Computed values

## AgC$_4$N$_3$ in Ima2, orthorhombic, at 6 GPa
DSH results
calculated E$_g$ (direct): 5.261 eV

## NiSi$_2$P$_3$ in Cm, monoclinic, Cm order
DFT-PBEsol results
mean density of states in a window of roughly ±0.4 eV centred on E$_F$: 0.306 states/eV per atom
relative energy vs. Imm2 ordering: 45.88 meV atom⁻¹

## Cs$_2$VBr$_4$I$_2$ in I4/mmm, tetragonal
SevenNet-l3i5 (machine-learned potential) results
Voigt–Reuss–Hill shear modulus: 2.94 GPa
Hill-averaged Young's modulus: 7.70 GPa
elastic stiffness constant C$_{11}$: 11.26 GPa
elastic stiffness constant C$_{12}$: 4.27 GPa
elastic stiffness constant C$_{13}$: 5.10 GPa
elastic stiffness constant C$_{33}$: 9.14 GPa

## Sc$_4$GeSe$_3$ in Cmmm, orthorhombic
PET-OMat-S (machine-learned potential) results
formation energy: -1.46 eV/atom

## MgCu2WN4 in I-42m, +3% uniaxial strain along [100], other dimensions held
DFT-r2SCAN results
mean density of states in a window of roughly ±0.2 eV centred on E$_F$: 0.675 states/eV per atom
elastic strain energy: 6.159 meV atom⁻¹
uniaxial stress (tension positive): 5.742 GPa

## Li3Ge in Fm-3m
HSE03 results
calculated E$_g$: 0.00 eV

## C$_{12}$H$_{12}$N$_2$Te$_2$ in P$\bar{1}$, triclinic, +3% uniaxial strain along [001]
r2SCANh results
calculated E$_g$: 2.11 eV

## MgCu$_2$SiS$_4$ in I$\bar{4}$2m, tetragonal
DFT-r2SCAN results
remark: without LO-TO splitting
highest phonon wavenumber at q = 0 (without LO–TO splitting): 501 cm-1

## YSe in Pm$\bar{3}$m, cubic
PBEsol+SOC results
mean density of states in a window of roughly ±0.2 eV centred on E$_F$: 0.922 states/eV per atom

## Pd$_3$Te$_8$ in R$\bar{3}$, rhombohedral, at 8 GPa
DFT-r2SCAN results
cell volume per atom: 23.3 Å^3/atom

## SrPbF$_6$ in R$\bar{3}$, rhombohedral, on the lattice of BaPbF6
rev-vdW-DF2 results
calculated E$_g$: 3.03 eV

## C$_2$H$_5$Cl in P2$_1$/c, monoclinic, at 1 GPa
r2SCAN+D4 results
cell volume per atom: 9.4 Å^3/atom
observed: C2H5Cl (P21/c) at ambient pressure: volume = 10.85 Å³/atom (100 K, diffraction)